crystal, symmetry, functional, volume [Å³/atom], lab value
GeTe4Zr, Cmc21, r2SCAN meta-GGA, 31, "volume 29.04 Å³/atom (150 K, diffraction)"